DFT results

r2SCAN predicts that karrooite (MgTi2O5) (Cmcm) has a lattice parameter a of 3.738 Å, a length of lattice vector b of 9.728 Å, a c-axis lattice parameter of 10.00 Å, a mass per unit volume of 3.652 g cm⁻³, a nearest-neighbor distance averaged over all atoms of 1.891 Å and a minimum first-shell coordination distance d_min of O of 1.811 Å. In experiments on it, a = 3.745, b = 9.728, c = 9.99 Å (diffraction, on the paper's own axes) and the density is 3.66 g/cm³ (theoretical full density).
r2SCAN predicts that Mg5 Zn1 (Amm2, No. 38) ((100) plane strained biaxially by +1%) has a lattice parameter a of 4.942 Å, a length of lattice vector b of 3.201 Å, a c-axis lattice parameter of 16.02 Å, a mass per unit volume of 2.449 g cm⁻³, a nearest-neighbor distance averaged over all atoms of 3.025 Å and a minimum first-shell coordination distance d_min of Mg of 2.990 Å.
r2SCAN predicts that SrNiCuSi (P63mc) (+0.8% uniaxial strain along [11-20]) has a lattice parameter a of 4.059 Å, a c-axis lattice parameter of 10.59 Å, a mass per unit volume of 5.202 g cm⁻³, a nearest-neighbor distance averaged over all atoms of 2.518 Å, a minimum first-shell coordination distance d_min of Cu of 2.388 Å and a first-shell Cu bond distance (max.) of 2.459 Å.
HSE06 gives Al3 As3 Ga1 Sb1 (P3m1, No. 156) ((0001) plane strained biaxially by +1.2%) a lattice parameter a of 4.138 Å, a c-axis lattice parameter of 13.43 Å, a mass per unit volume of 4.147 g cm⁻³, a nearest-neighbor distance averaged over all atoms of 2.493 Å, a minimum first-shell coordination distance d_min of As of 2.468 Å and a first-shell As bond distance (max.) of 2.516 Å.
r2SCAN predicts that Ag1 Cu2 La8 (C2/m, No. 12) ((010) plane strained biaxially by -0.8%) has a lattice parameter a of 18.72 Å, a length of lattice vector b of 5.322 Å, a c-axis lattice parameter of 7.073 Å, a mass per unit volume of 6.675 g cm⁻³, a nearest-neighbor distance averaged over all atoms of 2.957 Å and a minimum first-shell coordination distance d_min of La of 2.826 Å.
r²SCAN+D3(BJ) gives Se1 Te1 W1 (P-1, No. 2) (C2/m ordered phase) a lattice parameter a of 3.359 Å, a length of lattice vector b of 6.235 Å, a c-axis lattice parameter of 7.669 Å, a mass per unit volume of 9.096 g cm⁻³ and a nearest-neighbor distance averaged over all atoms of 2.615 Å.
HSE06 gives Ge1 Hg2 Te4 (I-4, No. 82) a lattice parameter a of 6.159 Å, a c-axis lattice parameter of 12.35 Å, a mass per unit volume of 6.977 g cm⁻³, a nearest-neighbor distance averaged over all atoms of 2.677 Å, a minimum first-shell coordination distance d_min of Te of 2.606 Å and a first-shell Te bond distance (max.) of 2.866 Å.
HSE06 gives Ge1 O12 Si3 Zn4 (P-1, No. 2) (at 10 GPa) a lattice parameter a of 4.803 Å, a length of lattice vector b of 4.904 Å, a c-axis lattice parameter of 6.978 Å, a mass per unit volume of 6.168 g cm⁻³, a nearest-neighbor distance averaged over all atoms of 1.816 Å and a minimum first-shell coordination distance d_min of O of 1.744 Å.
PBEsol predicts that Mn5 Ti3 V4 Zr4 (I4mm, No. 107) has a lattice parameter a of 6.120 Å, a c-axis lattice parameter of 12.51 Å, a mass per unit volume of 6.995 g cm⁻³ and a nearest-neighbor distance averaged over all atoms of 2.549 Å.
PBEsol predicts that CuAgGeS3 (Cm) (-2.25% biaxial strain in the (001) plane) has a lattice parameter a of 12.30 Å, a length of lattice vector b of 3.702 Å, a c-axis lattice parameter of 5.635 Å, a mass per unit volume of 4.880 g cm⁻³, a nearest-neighbor distance averaged over all atoms of 2.257 Å and a minimum first-shell coordination distance d_min of Ag of 2.473 Å.
r2SCAN gives MgCuZn2Se4 (I-42m) a lattice parameter a of 5.647 Å, a c-axis lattice parameter of 11.54 Å, a mass per unit volume of 4.825 g cm⁻³, a nearest-neighbor distance averaged over all atoms of 2.431 Å, a minimum first-shell coordination distance d_min of Cu of 2.397 Å and a first-shell Cu bond distance (max.) of 2.397 Å.
PBEsol predicts that cubic sodium selenoantimonate (at 6 GPa) has a lattice parameter a of 6.989 Å, a mass per unit volume of 4.928 g cm⁻³, a nearest-neighbor distance averaged over all atoms of 2.639 Å, a minimum first-shell coordination distance d_min of Na of 2.892 Å, a first-shell Na bond distance (max.) of 2.892 Å and a ΔV/V of -15.69 %. As measured, Na3SbSe4 (cubic, I-43m) at ambient pressure has a = 7.501 Å (synchrotron powder XRD).